According to PBEsol, Au4In2Mg (space group I4/mmm) has a ΔHf of -0.2 eV/atom.
According to r2SCAN, CoInPd2 (space group P4/mmm) has a net magnetic moment μ of 0.5 μ_B/atom.
According to LDA, Au6InSn (space group Cmmm) has a near-Fermi-level density of states (DOS, window half-width ≈ 0.4 eV) of 0.336 states/eV per atom.
According to HSE06+D3(BJ), Al2Li2Se3Te (space group Pm) (keeping the In2Al2Se3Te lattice) has a calculated minimum direct band gap of 1.861 eV.
At the optPBE-vdW level, CsI5NiRb (space group Imm2) (remark: doubtful: it includes the strain energy of another functional's geometry) shows a ΔHf of -1.1 eV/atom.
According to r2SCAN0+SOC, La2Mo4O15 (space group P21/c) has a calculated minimum direct band gap of 5.733 eV.
According to r2SCAN, Ge3Y (space group Cmcm) has a ΔHf of -0.5 eV/atom.
At the r2SCAN level, Al4CoCuTi2 (space group R-3m) shows an a of 4.333 angstrom, a lattice constant c of 20.72 angstrom, a crystal density of 4.822 g/cc, a ⟨dNN⟩ of 2.515 angstrom, a minimum first-shell coordination distance d_min of Cu of 2.717 angstrom and a longest Cu–neighbour distance in the first coordination sphere of 2.911 angstrom.
When AlLaO3 (R-3c) is measured, the volume is 10.85 Å³/atom (diffraction). According to PBEsol, rhombohedral AlLaO3 has a volume per atom of 11 Å3/atom.
According to rMS-RPBEl, Ir7Cd (space group Fm-3m) (remark: doubtful) has a near-Fermi-level density of states (DOS, window half-width ≈ 0.2 eV) of 0.790 states/eV per atom.
At the rev-vdW-DF2 level, Ga7InSe5Te3 (space group P3m1) shows a ΔHf of -0.4 eV/atom.
According to r2SCAN, Al2S3 (space group I41md) (keeping the Al2Se3 lattice) has an electron effective mass m* of 0.37 m₀.
At the rev-vdW-DF2 level, Se2Te (space group P41212) shows a volume per atom of 30 Å3/atom.
According to PET-MAD-S 1.6 (machine-learned potential), 2H-AlCuO2 (shear strain of +2.25% between the [1-100] and [0001] directions) has a total energy per atom referenced to zero strain of 0.793 meV atom⁻¹ and a τ_shear of 1.115 GPa.
At the r2SCAN level, Mo8Nb2Ta (space group C2/m) (-1% equibiaxial strain in (001)) shows an a of 13.03 angstrom, a b-axis length of 4.456 angstrom, a lattice constant c of 7.010 angstrom, a crystal density of 10.66 g/cc, a ⟨dNN⟩ of 2.704 angstrom and a minimum first-shell coordination distance d_min of Nb of 2.734 angstrom.
At the MACE-MPA-0 (machine-learned potential) level, Bi4CoP4Rh3 (space group P1) shows a bulk modulus of 97 GPa.
According to WC, InMn2Ti (space group P4/mmm) (remark: doubtful) has a ΔHf of 0.0 eV/atom.
When CaO3Si (P-1) is measured, the volume is 13.23 Å³/atom (diffraction). At the PBEsol level, davemaoite (CaO3Si) (space group Pm-3m) shows a volume per atom of 9 Å3/atom.
According to PET-OMat-S (machine-learned potential), MoRh (space group P4/mmm) (-0.8% equibiaxial strain in (001)) has a volume per atom of 15 Å3/atom.
According to optB88-vdW, Ga4La3Pd4 (space group Immm) (remark: doubtful: it includes the strain energy of another functional's geometry) has a ΔHf of -0.8 eV/atom.
According to PBEsol, MgPt2Ta (space group Fm-3m) has a crystal density of 15.35 g/cc, a ⟨dNN⟩ of 2.755 angstrom, an a of 6.363 angstrom and an average Pt-site bond length (8 nearest neighbors) of 2.755 angstrom.
According to AM05, BaO6Pb2Ti (space group P4mm) (remark: doubtful: it includes the strain energy of another functional's geometry) has a ΔHf of -2.0 eV/atom.
According to PBEsol, BiDy2O2 (space group I4/mmm) (at a pressure of 2.5 GPa) has a net magnetic moment μ of 2.0 μ_B/atom.
According to PBEsol, tetragonal O3SnSr (space group I4/mcm) (uniaxial ε_[110] = -3.6%, ε⊥ = 0) has an electron effective mass m* of 0.31 m₀.
According to SevenNet-l3i5 (machine-learned potential), Yb2O2S (space group P-3m1) (at 6 GPa) has a volume per atom of 16 Å3/atom.
At the PET-OMat-S (machine-learned potential) level, Al3PdRh2Zr3 (space group P-62m) shows a bulk modulus of 135 GPa.
At the PBEsol level, GaIn3Pt4 (space group I4/mmm) (remark: without LO-TO splitting) shows a top zone-centre optical mode of 186 cm^-1.
At the HSE06 level, ClCs2I3Mg (space group Immm) shows a calculated bandgap energy of 4.1 eV.
When CLiN (Pnma) at ambient pressure is measured, the volume is 17.69 Å³/atom (diffraction). According to HSE06, CLiN (space group Cc) (at a pressure of 0.5 GPa) has a volume per atom of 14 Å3/atom.
At the AM05 level, Cu6InPt (space group P-6m2) shows a near-Fermi-level density of states (DOS, window half-width ≈ 0.2 eV) of 0.348 states/eV per atom.
When CuSiY (P63/mmc) is measured, the volume is 18.49 Å³/atom (diffraction). According to TM, CuSiY (space group P4/nmm) has a volume per atom of 18 Å3/atom.
At the AK13 level, AsISe (space group C2/m) (remark: doubtful) shows an electron effective mass m* of 0.50 m₀.